Calculated properties

At the r2SCAN meta-GGA level, Sr$_2$InTaO$_6$ (space group #146) shows a formation energy per atom of -2.87 eV per atom.
At the r2SCAN meta-GGA level, KTlO$_2$ (space group #122) (remark: the crystal is unstable) shows an O$_2$ release energy of 2.09 eV per molecule.
According to r2SCAN meta-GGA, NaMgN (space group P4/nmm) has a theoretical density of 2.51 g/cm^3, an E$_{compound}$ − E$_{competing}$ phases of 86 meV atom⁻¹ and an atomisation energy per atom of 2.97 eV per atom.
At the r2SCAN meta-GGA level, CsSeF7 (space group R3) shows a magnetization M of 0.00 μB/atom.
At the r2SCAN meta-GGA level, PdSnBi (space group #216) shows a theoretical density of 9.73 g/cm^3, an atomisation energy per atom of 3.43 eV per atom and a DOS(E$_F$) of 0.632 per eV per atom.
At the r2SCAN meta-GGA level, RbCo$_2$H$_6$ (space group #227) shows a V/N of 8.5 Å³ per atom.
At the r2SCAN+U level, Sr$_3$BiCrTc$_3$O$_{12}$ (space group #146) shows a magnetization M of 0.00 μB/atom.
According to r2SCAN meta-GGA, Sr$_4$CoO$_5$ (space group #59) has a V/N of 15.8 Å³ per atom.
At the r2SCAN+rVV10 level, lithium hexahydroxyplatinate (space group #149) shows a magnetization M of 0.00 μB/atom.
According to r2SCAN meta-GGA, K$_2$FeAs$_2$ (space group #72) has an E$_{compound}$ − E$_{competing}$ phases of 39 meV atom⁻¹ and a DOS(E$_F$) of 0.46 per eV per atom.
According to r2SCAN meta-GGA, CoMnFeTaO$_6$ (space group #1) has a V/N of 10.8 Å³ per atom.
According to r2SCAN+U, Co$_2$Mn$_3$O$_8$ (space group #186) has a maximum local magnetic moment of 2.59 μ_B, a magnetic polarization J of 0.26 T and an energy advantage of parallel spin alignment over the best alternative arrangement of -36 meV per magnetic atom.
At the r2SCAN+U level, Cr$_2$VO$_6$ (space group #4) shows a formation energy per atom of -2.24 eV per atom.
At the r2SCAN meta-GGA level, Pd$_3$Br$_2$Cl$_4$ (space group #12) shows a V/N of 26.6 Å³ per atom.
At the r2SCAN meta-GGA level, MgHgSiS$_4$ (space group #82) shows a V/N of 24.2 Å³ per atom.
At the DFT (PBE) level, La4N2Se3 (space group C2/m) shows a theoretical density of 5.60 g/cm^3, an E$_{compound}$ − E$_{competing}$ phases of 12 meV atom⁻¹ and an atomisation energy per atom of 5.77 eV per atom.
According to DFT (PBE), zirconium(I) bromide (space group #12) has a formation energy per atom of -0.86 eV per atom.
According to r2SCANh, Lu$_2$CdSnO$_6$ (space group #8) has a formation energy per atom of -2.67 eV per atom.
At the DFT (PBE) level, EuIrSi$_3$ (space group #107) shows a magnetization M of 0.00 μB/atom.
According to r2SCAN meta-GGA, Li$_2$CdGe (space group #164) has a V/N of 18.4 Å³ per atom.
According to r2SCAN+U, FeReO$_5$ (space group #15) has a computed bandgap energy of 1.94 eV.
At the r2SCAN meta-GGA level, BaGdCo2O5 (space group P4/mmm) shows a theoretical density of 7.17 g/cm^3, an E$_{compound}$ − E$_{competing}$ phases of 22 meV atom⁻¹, an atomisation energy per atom of 5.62 eV per atom and a DOS(E$_F$) of 0.31 per eV per atom.
According to r2SCAN meta-GGA, Ti$_5$CuSb$_3$ (space group #193) has a computed bandgap energy of 0.00 eV.
At the r2SCAN meta-GGA level, Ti2ZnB2 (space group Cmmm) shows a V/N of 11.1 Å³ per atom.
According to r2SCAN meta-GGA, Li$_4$BaI$_5$ (space group #129) has a maximum local magnetic moment of 0.24 μ_B, a magnetic polarization J of 0.04 T and an energy advantage of parallel spin alignment over the best alternative arrangement of 0.0 meV per magnetic atom.
At the r2SCAN+rVV10 level, Pb$_2$Bi$_2$Te$_5$ (space group #156) shows a V/N of 34.8 Å³ per atom.
At the PBE0 level, BeHfF$_6$ (space group #225) shows a magnetization M of 0.00 μB/atom.
According to HSE06 hybrid DFT, Li$_7$Sn$_3$Te$_3$I$_7$ (space group #123) has a computed E$_g$ (direct) of 0.51 eV.
According to DFT (PBE), sodium hexahydroaluminate (space group #14) has a magnetization M of 0.00 μB/atom.
At the r2SCANh level, thorium oxide difluoride (space group #62) shows a magnetization M of 0.00 μB/atom.
At the r2SCAN+U linear response level, Mn$_{15}$V$_2$O$_{20}$ (space group #81) (transition: Curie) shows a linear-response Curie–Weiss temperature Θ$_{CW}$ of -870 K.
As measured, CsScCl3 (P63/mmc) has a volume of 28.28 Å³/atom (diffraction). According to DFT (PBE), CsScCl3 (space group P63/mmc) has a V/N of 30.5 Å³ per atom.